Simulation summary

Within HSE06+D3, wakefieldite (VYO4) is found to have a high-frequency dielectric constant ε∞ of 3.77. chalcopyrite ZnSiP2 (space group I-42d) (at the r2SCAN+rVV10 geometry) was studied in r2SCAN, where its high-frequency dielectric constant ε∞ equals 9.49. In experiments on it, the electronic permittivity is 9.26 (in the basal plane, 300 K, infrared reflectivity). Within r2SCAN, CsCl-type CsBr (crystal structure from r2SCAN with D4 dispersion) is found to have a high-frequency dielectric constant ε∞ of 2.89. Experiment gives it an electronic permittivity of 2.78 (square of refractive index). triphylite (FeLiPO4) (at the r2SCAN+rVV10 geometry) was studied in HSE06 (remark: on the structure from r²SCAN+rVV10), where its high-frequency dielectric constant ε∞ equals 2.94. Within PBE, GaLiO2 (space group Pna2_1) is found to have a high-frequency dielectric constant ε∞ of 3.33. In the lab, it shows an electronic permittivity of 3.02 (along c, by spectroscopic ellipsometry). delafossite AlCuO2 (space group R-3m) was studied in PBE+D3, where its high-frequency dielectric constant ε∞ equals 5.65. Measurements on it find an electronic permittivity of 5.1 (single crystal, in the basal plane, fit to refractive-index dispersion from interference fringes). AlPrO3 (space group R-3c) was studied in revPBE, where its high-frequency dielectric constant ε∞ equals 4.60. Within r2SCAN, layered perovskite TiSr2O4 (crystal structure from r2SCAN with D4 dispersion) is found to have a high-frequency dielectric constant ε∞ of 4.55. In experiments on TiSr2O4 (I4/mmm), the electronic permittivity is 4.5 (powder, infrared reflectivity fit). Within revPBE+D3, FeDyO3 orthoferrite is found to have a high-frequency dielectric constant ε∞ of 11.2. wolframite-type MoMgO4 was studied in r2SCAN, where its high-frequency dielectric constant ε∞ equals 4.49. double perovskite TaYBa2O6 (space group Fm-3m) was studied in RPBE, where its high-frequency dielectric constant ε∞ equals 4.55. Ti2La2O7 (space group P2_1) was studied in RPBE, where its high-frequency dielectric constant ε∞ equals 5.28. Within PBEsol, ZnBi2B2O7 (space group Pba2) is found to have a high-frequency dielectric constant ε∞ of 4.71. Within r²SCANh, scheelite-type WPbO4 (space group I4_1/a) is found to have a high-frequency dielectric constant ε∞ of 4.38. Experiment gives it an electronic permittivity of 4.3 (single crystal, in the basal plane, 293 K, infrared reflectivity oscillator fit). wolframite-type WNiO4 (after r2SCAN+U structural relaxation) was studied in r²SCAN+U with independent particles and HSE06's gap, where its high-frequency dielectric constant ε∞ equals 5.19. Within LDA, wurtzite CdSe (space group P6_3mc) is found to have a high-frequency dielectric constant ε∞ of 8.19. Measurements on CdSe (P63mc) find an electronic permittivity of 6.1 (wurtzite, averaged).